crystal & symmetry & system & measured & functional & remark & result \\
\hline
PbHgCu$_{2}$Se$_{2}$Te$_{2}$ & C2 & uniaxial strain ε = -1% along [001] & - & HSE & - & DOS within ~0.2 eV of E$_{F}$ 0.080 states/eV per atom \\
PdNi$_{2}$Ti & P4/mmm & - & - & r²SCAN+SOC & - & DOS within ~0.2 eV of E$_{F}$ 0.464 states/eV per atom \\
HgCdSTe & R3m & on the lattice of HgZnSTe & - & optB88-vdW & - & DOS within ~0.2 eV of E$_{F}$ 0.059 states/eV per atom \\
Sn$_{2}$CuNiPd$_{4}$ & Pmmm & +3% shear deformation between [010] and [001] & - & r²SCAN & - & DOS within ~0.2 eV of E$_{F}$ 0.397 states/eV per atom; ΔE vs. the undeformed cell 2.993 meV/atom; σ$_{shear}$ 2.111 GPa \\
Gd$_{2}$SbO$_{2}$ & I4/mmm & using the Sc$_{2}$SbO$_{2}$ cell parameters & - & GGA-PBEsol & - & DOS within ~0.2 eV of E$_{F}$ 0.137 states/eV per atom; spin polarisation near the Fermi level -1.83 %; highest spin moment of any atom 6.748 μB \\
IrRhSn4 & P4/mmm & - & - & DFT-LDA & - & DOS within ~0.2 eV of E$_{F}$ 0.413 states/eV per atom \\
Ag$_{5}$ZrLu$_{4}$ & P4/mmm & +1.8% shear deformation between [001] and [110] & - & HSE & - & DOS within ~0.2 eV of E$_{F}$ 0.608 states/eV per atom; ΔE vs. the undeformed cell 1.003 meV/atom; σ$_{shear}$ 0.774 GPa \\
InCo$_{6}$Ni & P4/mmm & using the NiCo$_{6}$Al cell parameters & - & GGA-PBEsol & - & DOS within ~0.2 eV of E$_{F}$ 1.363 states/eV per atom; spin polarisation near the Fermi level -70.38 %; highest spin moment of any atom 1.567 μB; E$_{MAE}$ (easy axis > 0) 0.028 meV/atom; MAE density (easy axis if positive) 0.425 MJ/m³; orbital contribution to the magnetic moment of the most magnetic element 0.067 μB \\
Ti$_{2}$CoRuSi$_{2}$ & R3m, no. 160 & - & - & OFR2 & - & DOS within ~0.2 eV of E$_{F}$ 0.664 states/eV per atom \\
CrV$_{7}$ & I4/mmm & - & - & HSE & - & DOS within ~0.2 eV of E$_{F}$ 1.177 states/eV per atom \\
sulvanite-type NbCu$_{3}$Te$_{4}$ & P$\bar{4}$3m & - & - & SCAN & - & DOS within ~0.2 eV of E$_{F}$ 0.188 states/eV per atom \\
NbSe (niobium monoselenide) & P6$_{3}$/mmc & using the NbS cell parameters & - & WC & - & DOS within ~0.2 eV of E$_{F}$ 0.629 states/eV per atom; Fermi-surface average of v$_{F}$ 5.384 10⁵ m/s \\
CoFe$_{2}$ & P$\bar{3}$m1 & biaxially strained by +1.2% in the (0001) plane & - & TM & - & DOS within ~0.2 eV of E$_{F}$ 0.504 states/eV per atom; Fermi-surface average of v$_{F}$ 4.958 10⁵ m/s; spin polarisation near the Fermi level -38.16 %; highest spin moment of any atom 2.553 μB \\
AgPt$_{4}$Y & F$\bar{4}$3m & - & - & PBEsol+SOC & - & DOS within ~0.2 eV of E$_{F}$ 0.686 states/eV per atom \\
Ru$_{2}$Si$_{3}$ (ruthenium sesquisilicide) & P$\bar{3}$m1 & - & - & AM05 & - & DOS within ~0.2 eV of E$_{F}$ 0.513 states/eV per atom \\
Al$_{2}$Ta$_{3}$Zr & Fmm2 & - & - & r²SCAN & - & DOS within ~0.2 eV of E$_{F}$ 0.468 states/eV per atom \\
UNi4Al & F-43m & - & - & r²SCAN & - & DOS within ~0.2 eV of E$_{F}$ 1.177 states/eV per atom \\
Bi$_{2}$Rh & C2/m & - & - & AM05 & - & DOS within ~0.2 eV of E$_{F}$ 0.549 states/eV per atom \\
MoBaS$_{3}$ & Pm$\bar{3}$m & - & - & r²SCAN & - & DOS within ~0.2 eV of E$_{F}$ 0.520 states/eV per atom; elastic tensor component C$_{44}$ 42.69 GPa \\
Ti$_{2}$HfN$_{2}$ & Immm & - & - & GGA-PBEsol & - & DOS within ~0.2 eV of E$_{F}$ 0.386 states/eV per atom; isotropic shear modulus μ (Hill approximation) 141.6 GPa; isotropic Young's modulus in the Voigt–Reuss–Hill (VRH) scheme 347.8 GPa; Poisson's ratio from the Hill-averaged bulk and shear moduli 0.228; aggregate compressional wave velocity V$_{P}$ 6.958 km/s; aggregate shear-wave velocity V$_{S}$ 4.128 km/s \\
NpS$_{2}$ & P4/nmm & - & - & mBEEF & - & DOS within ~0.2 eV of E$_{F}$ 1.802 states/eV per atom; spin polarisation near the Fermi level 87.78 %; highest spin moment of any atom 3.728 μB \\
ordered TiGe$_{0.4}$Si$_{0.6}$ & P2/m & external pressure of 1.5 GPa & - & GGA-PBEsol & doubtful & DOS within ~0.2 eV of E$_{F}$ 0.549 states/eV per atom \\
Nb2GeSe2 & R-3m & - & - & rev-vdW-DF2 & - & DOS within ~0.2 eV of E$_{F}$ 0.572 states/eV per atom \\
Ni$_{2}$ZrSi$_{2}$ & I4/mmm & (001) plane strained biaxially by +2%, remaining dimensions unchanged & - & HSE & - & DOS within ~0.2 eV of E$_{F}$ 0.354 states/eV per atom; ΔE vs. the undeformed cell 12.19 meV/atom; average in-plane stress (tensile positive) 6.934 GPa \\
AlIn$_{2}$P$_{3}$ & C2/m & - & - & v2-sregTM & doubtful & DOS within ~0.2 eV of E$_{F}$ 0.307 states/eV per atom \\
Pd$_{2}$ZrLaGe$_{2}$ & P$\bar{3}$m1 & - & - & GGA-PBEsol & - & DOS within ~0.2 eV of E$_{F}$ 0.520 states/eV per atom \\
SbB3N4 & Cm & - & - & GGA-PBEsol & - & DOS within ~0.2 eV of E$_{F}$ 0.156 states/eV per atom \\
Al$_{3}$Fe$_{4}$Mn & P4/mmm & under uniaxial strain of +2% in the [001] direction, other dimensions fixed & - & r²SCAN & doubtful: it relaxed to a cell whose proportions differ from the given one's by over 8% & DOS within ~0.2 eV of E$_{F}$ 0.831 states/eV per atom; spin polarisation near the Fermi level -43.59 %; highest spin moment of any atom 3.057 μB; orbital contribution to the magnetic moment of the most magnetic element 0.011 μB; ΔE vs. the undeformed cell 22.98 meV/atom; uniaxial stress σ (positive in tension) 2.332 GPa \\
Sn$_{2}$ZrFe$_{2}$ & I4/mmm & - & - & AM05 & - & DOS within ~0.2 eV of E$_{F}$ 0.858 states/eV per atom; spin polarisation near the Fermi level -50.63 %; highest spin moment of any atom 2.457 μB \\
Nb$_{3}$Si$_{2}$ & P4/mbm & biaxially strained by -1.6% in the (100) plane & - & r²SCAN & - & DOS within ~0.2 eV of E$_{F}$ 0.628 states/eV per atom; ΔE vs. the undeformed cell 9.647 meV/atom; average in-plane stress (tensile positive) -6.101 GPa \\
Cr$_{4}$TaTi & F$\bar{4}$3m & - & - & r²SCAN & - & DOS within ~0.2 eV of E$_{F}$ 0.565 states/eV per atom \\
alpha-iron & - & biaxially strained by +2% in the (110) plane & unstrained Fe (Im-3m): ordered moment 2.2 μB (for Fe, neutron scattering); unstrained Fe (α, Im-3m): magnetic anisotropy constant 0.05 MJ/m³ (298 K) & DFT-LDA & - & DOS within ~0.2 eV of E$_{F}$ 0.986 states/eV per atom; Fermi-surface average of v$_{F}$ 4.156 10⁵ m/s; spin polarisation near the Fermi level 39.28 %; highest spin moment of any atom 2.045 μB; E$_{MAE}$ (easy axis > 0) -0.020 meV/atom; MAE density (easy axis if positive) -0.294 MJ/m³ \\